Calculated properties

gallium oxide GaO (F$\bar{4}$3m, no. 216); GAM; calculated band gap E$_g$: 0.0 eV
NiAs-type SnCu (P6$_3$/mmc, no. 194), +2.4% biaxial strain in the (10-10) plane; r2SCAN meta-GGA; calculated band gap E$_g$: 0.0 eV
AlBN2 (P-4m2), at 4 GPa; DD-RSH-CAM; calculated band gap E$_g$: 4.8 eV
tantalum tungsten nitride TaWN (P31m, no. 157); HSE06 hybrid DFT; calculated band gap E$_g$: 0.0 eV
copper indium gallium telluride Cu$_2$InGaTe$_4$ (I$\bar{4}$, no. 82); HSE06 hybrid DFT; calculated band gap E$_g$: 1.2 eV [measured: Cu2InGaTe4 (alloy, I-42d): band gap 1.27 eV (film, optical absorption)]
TaNbCuAl3 (R3m); DFT (PBEsol); calculated band gap E$_g$: 0.0 eV
Ti3Pd (I4/mmm); HSE06 hybrid DFT; calculated band gap E$_g$: 0.0 eV
calcium aluminum oxide Ca$_3$Al$_2$O$_6$ (I4/mmm, no. 139), at 6 GPa; HSE06 hybrid DFT; calculated band gap E$_g$: 4.4 eV
gallium aluminum nitride GaAl$_2$N$_3$ (P$\bar{3}$m1, no. 164); r2SCAN meta-GGA; calculated band gap E$_g$: 3.6 eV [measured: GaAl2N3 (alloy, P63mc): band gap 4.87 eV (film, optical transmittance and reflectance)]
cesium magnesium tin chloride Cs$_2$MgSnCl$_6$ (Fm$\bar{3}$m, no. 225); DD-RSH-CAM; calculated band gap E$_g$: 5.0 eV
HfMoS3Te (P3m1), at 4 GPa; HSE12s; calculated band gap E$_g$: 0.0 eV
intermetallic LaMg$_3$ (P6$_3$/mmc, no. 194); HISS; calculated band gap E$_g$: 0.0 eV [measured: LaMg3 (Fm-3m): band gap 0 eV (a metal, no gap)]
intermetallic La$_2$TaNb$_3$Ru$_4$ (C222, no. 21); SG4; calculated band gap E$_g$: 0.0 eV
zirconium niobium gallium carbide ZrNbGaC (P6$_3$mc, no. 186); HSEsol+SOC; calculated band gap E$_g$: 0.0 eV
lithium silver zirconium selenide LiAg$_3$ZrSe$_4$ (P$\bar{4}$3m, no. 215); TM; calculated band gap E$_g$: 1.4 eV
calcium silver germanide CaAg$_2$Ge (R$\bar{3}$m, no. 166); HSE06 hybrid DFT; calculated band gap E$_g$: 0.0 eV